First-principles data

optB88-vdW gives Ga5P3Sb2 [R3m] a volume of 24.8 Å³ per atom. HSE gives BaLa2SnO6 [R3] a formation energy from the elements of -2.77 eV per atom. r2SCAN+rVV10 predicts that NiPdAg2O4 [P2/m] (+2% biaxial strain in the (001) plane, other dimensions held) has a strain energy per atom of 9.613 meV/atom and a direction-averaged in-plane stress σip (positive for tension) of 5.991 GPa. GGA-PBEsol gives GaAu2Ba [R-3m] a lowest Γ-point phonon frequency excluding acoustic modes (imaginary reported as negative) of 61.62 cm-1, a basal-plane ρe-ph at room temperature of 18.89 micro-ohm cm, a c-axis ρe-ph at room temperature of 133.7 micro-ohm cm, an electron-phonon coupling constant λ of 0.718 and a 300 K electron mean free path of 5.523 nm. r²SCAN predicts that Cd2CaSb2 [P-3m1] (at 6 GPa) (remark: without LO-TO splitting) has a highest-frequency Γ mode without LO–TO splitting of 194 cm-1. GGA-PBEsol predicts that ZnAuYLa [F-43m] has a mass per unit volume of 8.476 g/cc, an average nearest-neighbor distance of 3.148 angstrom, an a of 7.269 angstrom and a ⟨dNN⟩ (Au site, 8-fold coordination) of 3.148 angstrom. optB88-vdW predicts that InBi3Se6 [R3m] has a volume of 29.2 Å³ per atom. GGA-PBEsol gives alpha-cristobalite SiO2 a volume of 14.9 Å³ per atom. When SiO2 (P41212) is measured, the volume is 14.27 Å³/atom (diffraction). HSE predicts that In2Zn2MgSe6 [P1] (+1% biaxial strain in the (100) plane) has a lowest Γ-point phonon frequency excluding acoustic modes (imaginary reported as negative) of 47.62 cm-1. GGA-PBEsol gives AlInAgZr [Pmmm] a Voigt-Reuss-Hill Poisson ratio ν_VRH of 0.275, a longitudinal sound speed in the polycrystalline material of 4.952 km/s, a speed of sound (shear waves, polycrystal) of 2.757 km/s and a ΘD (elastic) of 344.1 K. DD-RSH-CAM gives PdLiKCl6 [P312] a calculated direct gap Eg,dir of 4.332 eV. HSE predicts that ZrPd3Au2 [Cmmm] (+2% biaxial strain in the (001) plane, other dimensions held) has a lowest Γ-point phonon frequency excluding acoustic modes (imaginary reported as negative) of 72.01 cm-1. GGA-PBEsol gives TiHfZnMgN4 [P2/m] (+2.4% biaxial strain in the (001) plane) (remark: doubtful) an average high-frequency dielectric constant of 11.07 and a long-wavelength refractive index n∞ averaged over polarisation directions of 3.327. PET-OMAD-S+D3(BJ) (machine-learned potential) predicts that Cs4HCl2Br [P2/m] has a volume of 38.4 Å³ per atom. GGA-PBEsol gives Sn2PdBa [R-3m] a compression modulus of 56 GPa. GGA-PBEsol predicts that Ga3In2N3As2 [R3m] has a formation energy from the elements of 0.00 eV per atom. GGA-PBEsol gives chalcopyrite Ga0.5Al0.5N (remark: doubtful: two programs disagree under PBEsol) a κL along the c axis at room temperature of 94.37 W/(m K). HSE predicts that GaAl3N3As [Pm] (+1.6% uniaxial strain along [100]) has a strain energy per atom of 2.702 meV/atom and a σ_uniaxial (tensile > 0) of 4.165 GPa. r2SCAN+D3(BJ) gives Li2ReCl6 [R-3] a highest spin moment of any atom of 2.071 μB. GGA-PBEsol predicts that InAgAu4 [C2/m] (+0.8% uniaxial strain along [001]) has a calculated bandgap of 0.00 eV. GGA-PBEsol predicts that Al3NP2 [P6_3mc] has a Voigt–Reuss–Hill shear modulus of 46.88 GPa, an aggregate Young's modulus Y (VRH) of 122.1 GPa, a second-order elastic constant C11 of 160.0 GPa, a second-order elastic constant C12 of 70.63 GPa, a second-order elastic constant C13 of 62.20 GPa and a second-order elastic constant C33 of 220.4 GPa. GGA-PBEsol predicts that Cs3RbTeHI [I4mm] has a volume of 43.9 Å³ per atom. HSE predicts that Ca2YAgSe4 [P2/m] has a volume of 25.2 Å³ per atom. r²SCAN predicts that La2SeSCl2 [Pmn2_1] has a calculated bandgap of 1.90 eV.